Simulation summary

Within LDA, MnFePtNi (Pmm2, No. 25) (-1.5% biaxial strain in the (001) plane, other dimensions held) is found to have a net magnetic moment of 0.00 μB/atom.
Co3Fe (C2/m) was studied in PBEsol, where its net magnetic moment equals 1.80 μB/atom.
NbVO4 (Pmn21) (+2.25% uniaxial strain along [010]) was studied in PBEsol, where its net magnetic moment equals 0.32 μB/atom.
Within PBEsol, a 2D sheet of ZrVSe₂Te₂ is found to have a net magnetic moment of 0.23 μB/atom.
YMoSe₃ (P3m1, No. 156) (+2.4% biaxial strain in the (0001) plane) was studied in PBE, where its net magnetic moment equals 0.36 μB/atom.
As measured, unstrained BiMnO3 (monoclinic distorted perovskite, C2/c) has a saturation moment per atom of 0.784 μB (magnetization). Within PBE, BiMnO₃ (R3m, No. 160) (-1% biaxial strain in the (11-20) plane) is found to have a net magnetic moment of 0.80 μB/atom.
Within PBE+U, TaVO₄ (P-42₁m, No. 113) (on the lattice of TaNbO4) is found to have a net magnetic moment of 0.33 μB/atom.
When FeSi (phase not stated) is measured, the saturation moment per atom is 0.1 μB (5 K, disordered alloy, per Fe atom, magnetisation measurements). Within LDA, FeSi (P6₃/mmc, No. 194) is found to have a net magnetic moment of 0.61 μB/atom.